First-principles data

* Ti<sub>2</sub>N<sub>2</sub>O(010) surface in Cmc2<sub>1</sub>, 12.0 Å thin film: PBEsol calculated band gap 2.02 eV
* BN in P-6m2, two-dimensional structure, 4-layer stack: PBE0@PBE (remark: doubtful) ionization energy 7.05 eV
* Sn3C2Ge in P3m1, (11-20) surface, 7.6 Å film: PBE electron affinity 4.09 eV
* InSbSe<sub>3</sub> in R3m: LDA volume 24.9 Å³/atom
* SnSi<sub>3</sub>C<sub>4</sub> in P3m1, Sn-site Bi (Bi<sub>Sn</sub>), 1-in-4 replacement: PBEsol lattice constant a 3.200 Å, lattice constant c 10.67 Å, mean distance from the doped site to its 4 nearest neighbours 2.221 Å, change in volume per atom 1.387 %
* AgAu(010) surface in Pmmn, 12.1 Å thin film: PBEsol work function 4.71 eV
* Sn<sub>2</sub>TaS<sub>6</sub> in P-3m1, neutral Sn-on-S antisite defect (Sn<sub>S</sub>) (site 1 of 3), periodic cell with 36 atoms: PBE density of states within about 0.4 eV of the Fermi level 0.283 states/eV per atom
* SnSiO<sub>4</sub>(100) surface in I-4, 7.9 Å thin film: r2SCAN calculated smallest direct gap 3.868 eV
* CsCl-type ZnLa(110) surface, 5.3 Å thin film: PBE work function 2.87 eV
* Ge<sub>3</sub>Si<sub>3</sub>N<sub>8</sub> in P-6, Ge-site Al (Al<sub>Ge</sub>), 1-in-6 replacement: AM05 (remark: doubtful: the moment doesn't fit the electron count, so bands are partly filled on this k-mesh) net spin moment of the cell 0.845 μB, largest spin moment on one atom 0.179 μB
* Al<sub>2</sub>Ga<sub>3</sub>InN<sub>6</sub> in P3m1, neutral In-on-Ga antisite defect (In<sub>Ga</sub>) (site 2 of 3), 36-site supercell, all Δμ = 0 relative to the elemental phases: WC (remark: doubtful: it includes the strain energy of another functional's geometry) defect formation energy 1.40 eV
* Zr<sub>2</sub>Al<sub>4</sub>C<sub>5</sub> in R-3m, neutral Al vacancy (V<sub>Al</sub>) (site 1 of 2), periodic cell with 44 atoms: PBEsol mean outward shift of the defect site's first shell of neighbours 0.315 Å, largest shift of a host atom 0.478 Å
* CuPt(100) surface in C2/m, 6.6 Å thin film: r2SCAN work function 4.64 eV
* HfSSe in P3m1, two-dimensional structure, 4-layer stack: r²SCAN+rVV10 (remark: doubtful) electron affinity 5.06 eV
* AlGa<sub>2</sub>As<sub>3</sub>(11-20) surface in P3m1, 6.0 Å thin film: r²SCAN+D3(BJ) ionization energy 5.38 eV
* FeCo(11-20) surface in P-6m2, 5.0 Å thin film: r2SCAN (remark: doubtful) spin polarisation near the Fermi level -54.14 %
* Al<sub>2</sub>Ba<sub>3</sub>Si<sub>2</sub>(010) surface in Immm, 7.5 Å thin film: PBEsol density of states within about 0.2 eV of the Fermi level 0.760 states/eV per atom
* NiRb<sub>2</sub>F<sub>6</sub> in Fm-3m, F-site O (O<sub>F</sub>), x_O = 16.7%: HSE03 (remark: doubtful: the result may have an error that comes from the set-up or the analysis) calculated widest gap near the Fermi level 1.819 eV
* Zn<sub>2</sub>BeS<sub>2</sub>Se(11-20) surface in P3m1, 5.6 Å thin film: HSE06@PBE electron affinity 3.46 eV
* MoSSe in P-3m1, Sb substituting for Mo, under -3% of biaxial strain in the (0001) plane (on the ordered crystal's own axes), 1 in 8: PBE+D3(BJ) substitution energy 5.77 eV
* NiTiSi<sub>2</sub> in Pmmn: PBEsol energy of formation -0.59 eV/atom
* FeSbO4 in I41md: CHGNet 0.3.0 (machine-learned potential) shear modulus (Hill average) 57.79 GPa, Young's modulus (Hill average) 151.3 GPa, elastic constant C11 257.9 GPa, elastic constant C12 14.61 GPa, elastic constant C13 97.57 GPa, elastic constant C33 281.8 GPa
* WMoO<sub>6</sub> in P4/mmm, W-site Nb (Nb<sub>W</sub>), 1-in-4 replacement: PBE lattice constant a 5.420 Å, lattice constant c 3.837 Å, mean distance from the doped site to its 6 nearest neighbours 1.968 Å, change in volume per atom 1.248 %
* Mo<sub>2</sub>W(001) surface in Cmcm, 4.4 Å thin film: r2SCAN density of states within about 0.2 eV of the Fermi level 0.900 states/eV per atom
* Li<sub>2</sub>CO<sub>3</sub> in C2/m: HSE06@PBE calculated band gap 6.57 eV; vs lab value: Li2CO3 (C2/c): optical gap = 7.5 eV (roughly, between 7.1 and 7.6 eV by the onset's assumed shape, at 295 K, by reflection electron energy loss spectroscopy)
* ZrGeO<sub>4</sub>(001) surface in I4<sub>1</sub>/a, 10.5 Å thin film: WC (remark: doubtful: it includes the strain energy of another functional's geometry) surface energy 1.22 J/m2
* Al<sub>3</sub>P<sub>2</sub>As(100) surface in Imm2, 5.8 Å thin film: HSE06@PBE calculated smallest direct gap 1.216 eV
* BiAgO<sub>2</sub> in R-3m: MACE-MPA-0 (machine-learned potential) elastic constant C44 5.99 GPa, Poisson's ratio (Hill average) 0.399, longitudinal speed of sound in a polycrystal 3.588 km/s, transverse speed of sound in a polycrystal 1.473 km/s, elastic Debye temperature 186.3 K
* chalcopyrite AlCuSe<sub>2</sub>(110) surface, 5.9 Å thin film: LDA electron affinity 5.07 eV
* SnSiGe<sub>2</sub> in P3m1: PBEsol volume 24.8 Å³/atom
* SbPO<sub>4</sub> in P2<sub>1</sub>/m, two-dimensional structure, number of layers: 1: r²SCAN+D3(BJ) mean distance to the nearest neighbour 1.608 Å, height between the outermost atoms 3.151 Å, lattice constant a 4.783 Å, lattice constant b 6.692 Å
* NbCoO<sub>4</sub> in C2/m: HSEsol calculated smallest direct gap 3.198 eV